lithium cuprate (Li2CuO2) (C2/c, No. 15) by PBE+D3(BJ) => near-Fermi-level density of states (DOS, window half-width ≈ 0.4 eV) 0.174 states/eV per atom, spin polarisation in the vicinity of the Fermi level -69.06 %, maximum site-projected spin moment 0.595 μB [measured: Li2CuO2 (orthorhombic Immm): ordered moment 0.963 μB (single crystal, for Cu, 2 K, single-crystal neutron diffraction)]
NiCo3Si8 (Pm-3m, No. 221), ε_biax = -4.5% in the (110) plane, all other strains zero by PBE => ⟨dNN⟩ 2.235 angstrom, smallest first-neighbour distance of cobalt 2.233 angstrom, longest Co–neighbour distance in the first coordination sphere 2.269 angstrom
Nb3ZrSi2Ge2 (Pmm2, No. 25), at 12 GPa by PET-OMat-S (machine-learned potential) (remark: doubtful: it relaxed to a cell whose proportions differ from the given one's by over 8%) => cell volume per atom 16 Å^3/atom
InCdTeSe (P4/mmm, No. 123), uniaxial [110] strain of +3% by PBEsol => near-Fermi-level density of states (DOS, window half-width ≈ 0.2 eV) 0.226 states/eV per atom, average electron speed at the Fermi level 11.35 10⁵ m/s, energy difference ΔE with respect to the unstrained lattice 5.733 meV/atom, axial stress under uniaxial loading (tensile positive) 2.401 GPa
antiperovskite PbSr3O (Pm-3m, No. 221) by PBEsol => ρ 6.002 g/cm3, ⟨dNN⟩ 2.774 angstrom, lattice parameter along the a axis 5.123 angstrom, average distance from the Sr site to its 2 nearest neighbors 2.562 angstrom [measured: a = 5.151 Å (cubic antiperovskite)]
bismuth oxyselenide (Bi2O2Se) (I4/mmm, No. 139), at 4.5 GPa by LDA => me* 0.16 m0 [measured: Bi2O2Se (tetragonal anti-ThCr2Si2 type, I4/mmm) at ambient pressure: electron mass 0.17 m_e (single crystal, in the basal plane, Shubnikov-de Haas)]
Ge2In2STe4 (Cm, No. 8), at 4 GPa by r2SCAN => longest S–neighbour distance in the first coordination sphere 2.903 angstrom, volumetric change -12.97 %
zinc-blende cadmium telluride by PBE => Voigt-Reuss-Hill Poisson ratio ν_VRH 0.333, isotropic aggregate VP 3.121 km s⁻¹, shear sound speed (polycrystalline) 1.562 km s⁻¹, Debye characteristic temperature from elastic data 157.4 K [measured: Poisson's ratio 0.4, longitudinal speed of sound 3.4 km/s (zincblende, 300 K), transverse speed of sound 1.7 km/s (zincblende, 300 K), Debye temperature 162 K]
ordered Ba0.5Sr0.5ZrO3 (Pmm2, No. 25) by PBEsol => lattice parameter along the a axis 4.156 angstrom, lattice parameter b 8.305 angstrom, cell length c 4.172 angstrom, ρ 5.806 g/cm3, ⟨dNN⟩ 2.212 angstrom, smallest first-neighbour distance of strontium 2.731 angstrom
CdCr6Ge (Pm-3, No. 200), (001) plane strained biaxially by -1.6% by MACE-MPA-0 (machine-learned potential) => energy difference ΔE with respect to the unstrained lattice 6.967 meV/atom, average in-plane normal stress (+ tensile, − compressive) -5.783 GPa
molybdenum disulphide (MoS2), isolated sheet, uniaxial Δa/a0 = +3%, with a the shortest lattice vector by REBO (force field) (remark: without LO-TO splitting) => top zone-centre optical mode 499 cm-1
rubidium telluride (Rb2Te) (P6_3/mmc, No. 194), at 1.5 GPa by PET-MAD-S 1.6 (machine-learned potential) => cell volume per atom 39 Å^3/atom
Ga3NAs2 (P3m1, No. 156), uniaxial [0001] strain of +0.5% by PBE+D4 => near-Fermi-level density of states (DOS, window half-width ≈ 0.2 eV) 0.106 states/eV per atom
Ni5Li4Ga (P4/m) by PET-OMat-S (machine-learned potential) => G_Hill 36.07 GPa, aggregate Young's modulus Y (VRH) 94.97 GPa, elastic stiffness constant C11 141.0 GPa, elastic stiffness constant C12 43.13 GPa, elastic stiffness constant C13 78.91 GPa, elastic stiffness constant C33 93.96 GPa
MoSnCu6S8 (Pm, No. 6) by PET-MAD-S 1.6 (machine-learned potential) => G_Hill 25.03 GPa, aggregate Young's modulus Y (VRH) 67.73 GPa, Voigt-Reuss-Hill Poisson ratio ν_VRH 0.353, isotropic aggregate VP 4.832 km s⁻¹, shear sound speed (polycrystalline) 2.305 km s⁻¹, Debye characteristic temperature from elastic data 290.4 K
vacancy-ordered double perovskite potassium hexabromostannate (Fm-3m, No. 225) by r2SCAN => cell volume per atom 33 Å^3/atom
cubic zirconium dioxide by GW (G0W0 from PBE) => calculated lowest direct bandgap 5.202 eV [measured: ZrO2 (monoclinic, P21/c): smallest direct gap 5.3 eV (electron energy loss spectroscopy)]
ordered Cd0.8Hg0.2Se (I-4m2, No. 119), (100) plane strained biaxially by +3% by PBEsol => cell volume per atom 29 Å^3/atom
full-Heusler SnCo2Ti by PET-OMat-S (machine-learned potential) => cell volume per atom 14 Å^3/atom [measured: volume 14.02 Å³/atom (diffraction)]
FeBaKO3 (Cmce, No. 64) by PBE+U => lattice parameter along the a axis 5.897 angstrom, lattice parameter b 11.67 angstrom, cell length c 12.92 angstrom [measured: a = 5.804, b = 11.528, c = 12.776 Å (diffraction, on the paper's own axes)]
HgPb3Se4 (R3m, No. 160) by PBEsol => ρ 6.714 g/cm3, ⟨dNN⟩ 2.797 angstrom, lattice parameter along the a axis 4.316 angstrom, cell length c 52.34 angstrom, average distance from the Pb site to its 4 nearest neighbors 2.951 angstrom
ordered Mg2Sn0.5Si0.5O4 (P2/m, No. 10), at 12 GPa by rigid-ion Morse (force field) => cell volume per atom 10 Å^3/atom
ReMoW2S8 (Cm, No. 8) by PBE+D3(BJ) => cell volume per atom 17 Å^3/atom
CrTmSi3 (P6_3/mmc, No. 194) by PBE => enthalpy of formation -0.4 eV per atom
Sc4In3N7 (C2/m) by PET-OMat-S (machine-learned potential) => K0 179 GPa
Ag4MnAuO5 (Cmcm) by PBE+U => lattice parameter along the a axis 10.62 angstrom, lattice parameter b 5.905 angstrom, cell length c 10.41 angstrom
ordered Hf0.5Ti0.5SeTe, isolated sheet, +1.2% in-plane uniaxial strain perpendicular to the shortest lattice vector by PBE => lattice parameter along the a axis 3.707 angstrom, lattice parameter b 6.630 angstrom, ⟨dNN⟩ 2.683 angstrom, thickness t measured between outermost atomic centres 3.624 angstrom, smallest first-neighbour distance of titanium 2.609 angstrom, longest Ti–neighbour distance in the first coordination sphere 2.799 angstrom
Al2YLaO6 (R32, No. 155) by PBEsol => me* 1.24 m0
CaAl2Si2-type Cd2BaAs2 by PBEsol => calculated band gap 0.2 eV [measured: band gap 0.73 eV (powder, photoluminescence)]
BiRbO3 (Pm-3m, No. 221) by LDA => Voigt-Reuss-Hill Poisson ratio ν_VRH 0.186, isotropic aggregate VP 5.091 km s⁻¹, shear sound speed (polycrystalline) 3.160 km s⁻¹, Debye characteristic temperature from elastic data 417.7 K
cubic Laves phase LuAl2 (Fd-3m) by rev-vdW-DF2 => K0 86 GPa
Fe5MgO8 (Imm2, No. 44) by PBE+U => enthalpy of formation -1.9 eV per atom